Within rVV10, NbTiMoS6 [P3m1] (+2% biaxial strain in the (0001) plane) is found to have a strain energy per atom of 10.38 meV atom⁻¹ and an average in-plane normal stress (+ tensile, − compressive) of 4.153 GPa.

Within r2SCAN, orthorhombic Al3 Ir3 Nb1 Ta2 [Amm2] is found to have a formation enthalpy of -0.7 eV atom⁻¹.

Within r2SCAN, orthorhombic Bi2 Sn1 Zn1 [Pmmn] (-2% uniaxial strain along [001]) is found to have an atomic volume of 27 Å^3/atom.

Experiment gives SiO2 (C2/c) a = 7.146, b = 12.392, c = 7.178 Å (single crystal, single-crystal X-ray diffraction, on the paper's own axes) and a density of 2270 kg/m³ (α tridymite). Within HSE06, coesite (silica) is found to have a lattice parameter a of 7.192 Å, a b lattice parameter of 12.43 Å, a cell parameter along the c axis of 7.178 Å, a calculated density of 2.871 g/cc, a mean nearest-neighbour (NN) spacing of 1.611 Å and a cell angle beta (conventional cell) of 119.9 degrees.

Within PBEsol, orthorhombic Cu4 Fe1 Ru1 [Pmmm] is found to have a total magnetic moment per atom of 0.5 Bohr magnetons per atom.

As measured, C20H8S2 (P21/c) has a = 9.659, b = 4.373 Å (single crystal, 173 K, single-crystal X-ray diffraction, on the paper's own axes). monoclinic C₂₀H₈S₂ [P2₁/c] was studied in r2SCAN+D3(BJ) (remark: doubtful: two programs disagree under rVV10), where its b lattice parameter equals 4.276 Å.

Within v2-sregTM, monoclinic Au1 Fe1 Sb4 [P2/m] (+3% biaxial strain in the (001) plane, other dimensions held) is found to have a DOS near E_F (about ±0.2 eV) of 0.586 states/eV per atom.

Within r2SCAN-L, Mg3Pb5S8 [R3m] is found to have a calculated E_g (direct) of 1.355 eV.

As measured, SnS2 (P-3m1) has a band gap of 2.31 eV. Within MVS, monoclinic tin disulfide [P2₁/c] is found to have a calculated E_g of 3.1 eV.

Cs2Na2HfS4 [C222] was studied in PBEsol, where its formation enthalpy equals -1.3 eV atom⁻¹.

Within r2SCAN+D3(BJ), monoclinic Al3 B1 N2 Sb2 [Pm] (on the lattice of Ga3BN2Sb2) is found to have a DOS near E_F (about ±0.2 eV) of 0.229 states/eV per atom.

tetragonal Hg2 Se4 Si1 [I4̄2m] was studied in SG4, where its lowest zone-centre optic mode frequency (negative when imaginary) equals 32.44 cm-1.

cubic Cu4 Ir1 Mo1 [F4̄3m] was studied in PET-OMAD-S (machine-learned potential), where its lowest zone-centre optic mode frequency (negative when imaginary) equals 87.90 cm-1.

Within PET-OMat-S (machine-learned potential), Ni3ZnAl2 [P4/mmm] is found to have a formation enthalpy of -0.5 eV atom⁻¹.

Within r2SCAN, monoclinic Nb1 O8 P2 Rb1 [C2/m] is found to have a formation enthalpy of -2.7 eV atom⁻¹.

Within PBEsol, TaMo2 [P63/mmc] is found to have a C33 of 310.2 GPa, a C44 of 45.79 GPa, a Hill-averaged Poisson ratio of 0.392, an aggregate compressional wave velocity V_P of 5.115 km/s, a polycrystalline shear wave velocity of 2.158 km/s and a Debye temperature from elastic constants of 284.4 K.

CaHgPH [P63mc] was studied in AK13, where its reciprocal of the direction-averaged inverse hole effective mass equals 2.668 m_0.

Within r2SCAN, trigonal Ag1 B2 F8 Pt1 [P3̄m1] (remark: doubtful) is found to have a lattice parameter a of 5.054 Å, a cell parameter along the c axis of 7.708 Å and an average nearest-neighbor distance at the 6-coordinate Pt site of 2.455 Å.

rhombohedral Al8 As3 Sb5 [R3m] (R3m order with 25% unlike pairs) was studied in PBEsol, where its atomic volume equals 27 Å^3/atom.

Within PBEsol, tetragonal Cl5 Mn1 Tl3 [I4/mcm] (remark: doubtful) is found to have a reciprocal of the direction-averaged inverse hole effective mass of 1.329 m_0.

Within rev-vdW-DF2, triclinic C₃H₆Cl₆Si₃ [P1̄] (at 0.5 GPa) is found to have a calculated E_g of 5.2 eV.

Within HSE06, ZrMo5 [Cmmm] is found to have an atomic volume of 16 Å^3/atom.

Within r2SCAN, a two-dimensional structure of Bi1 Ge1 Sc1 Te4 is found to have a calculated E_g of 1.0 eV.

orthorhombic sulphur dioxide [Aea2] (+1.6% uniaxial strain along [100], other dimensions held) was studied in HSE06+D3, where its calculated E_g (direct) equals 5.191 eV and its median optical transition energy E_med equals 11.71 eV.

Within r2SCAN, C40 niobium disilicide [P6₂22] (-1.5% biaxial strain in the (10-10) plane) is found to have a DOS near E_F (about ±0.2 eV) of 0.334 states/eV per atom, a strain energy per atom of 10.31 meV atom⁻¹ and an average in-plane normal stress (+ tensile, − compressive) of -7.584 GPa.

Within EAM (force field), tetragonal Co1 Fe2 Pt1 [I4/mmm] is found to have a Voigt–Reuss–Hill shear modulus of 42.96 GPa, an E_VRH of 119.2 GPa, a C11 of 192.4 GPa, a C12 of 165.4 GPa, a C13 of 167.0 GPa and a C33 of 199.6 GPa.

Within optB88-vdW, rhombohedral C₃H₁₂AlN [R3m] (at 1 GPa) (remark: doubtful) is found to have a reciprocal of the direction-averaged inverse hole effective mass of 3.505 m_0.

orthorhombic Bi2 Ca1 O8 Sn1 [Immm] was studied in MACE-MPA-0+D3(BJ) (machine-learned potential), where its polycrystalline shear wave velocity equals 2.530 km/s and its Debye temperature from elastic constants equals 348.1 K.

rhombohedral As6 Bi2 Sn3 [R3m] was studied in rSCAN (remark: doubtful: it includes the strain energy of another functional's geometry), where its formation enthalpy equals 0.0 eV atom⁻¹.

triclinic Co2 Fe1 Ni1 Pd1 [P1̄] (P-1 order with 60% unlike pairs) was studied in WC, where its total magnetic moment per atom equals 1.4 Bohr magnetons per atom.

rhombohedral Al3 Pt1 Ti2 [R3̄m] was studied in PBEsol, where its formation enthalpy equals -0.7 eV atom⁻¹.

Within PBEsol, InF3 [R-3c] (+1.5% biaxial strain in the (0001) plane, other dimensions held) is found to have a strain energy per atom of -0.477 meV atom⁻¹ and an average in-plane normal stress (+ tensile, − compressive) of 0.411 GPa.